First-principles data

AlSb2O4Br in P4/mmm | DFT-PBEsol | calculated VBM–CBM gap: 1.2 eV
Al₂CaS₄ in P-42m | HSE12 | calculated VBM–CBM gap: 4.0 eV [experimental value: Al2CaS4 (Fddd): band gap = 4.63 eV (single crystal, 300 K, optical energy gap)]
CuTi₂Ge in P4/mmm, under biaxial strain of +0.5% in the (001) plane | HSEsol | calculated VBM–CBM gap: 0.0 eV
NiAuLaCa in Amm2 | hybrid DFT (HSE06) | calculated VBM–CBM gap: 0.0 eV
RbNaSe in P4/nmm | vdW-DF-cx | calculated VBM–CBM gap: 1.4 eV
Al₃In₂P₄Sb in R3m, under biaxial strain of +1% in the (11-20) plane | mBEEF | calculated VBM–CBM gap: 0.9 eV
PbHfO₄ in Pmmm | r²SCAN0 | calculated VBM–CBM gap: 2.7 eV
CdPb3Se4 in Pm-3m | hybrid DFT (HSE06) | calculated VBM–CBM gap: 0.0 eV
Zn₂La₂AsSbO₂ in P4mm, under biaxial strain of +0.8% in the (001) plane | hybrid DFT (HSE06) | calculated VBM–CBM gap: 0.8 eV
Y₂BaO₄ in Cmcm | GW (G0W0@r²SCAN) | calculated VBM–CBM gap: 4.6 eV
Cu₂ScLa in Fm-3m | vdW-DF3-opt1 | calculated VBM–CBM gap: 0.0 eV
WCaO₄ in P2/c | hybrid DFT (HSE06) | calculated VBM–CBM gap: 5.1 eV
SnAuLi in P6₃/mmc | hybrid DFT (HSE06) | calculated VBM–CBM gap: 0.0 eV
ScSH in P-6m2 | DFT (LDA) | calculated VBM–CBM gap: 0.7 eV
hexagonal LiO in P63/mmc, +1.5% shear strain between [0001] and [11-20] | MVS | calculated VBM–CBM gap: 2.8 eV [experimental value: unstrained LiO (P63/mmc): optical gap = 3.0 eV (powder, 295 K, UV/Vis diffuse reflectance)]
AlGa₂PAs₂ in Cm | DFT (r2SCAN) | calculated VBM–CBM gap: 1.8 eV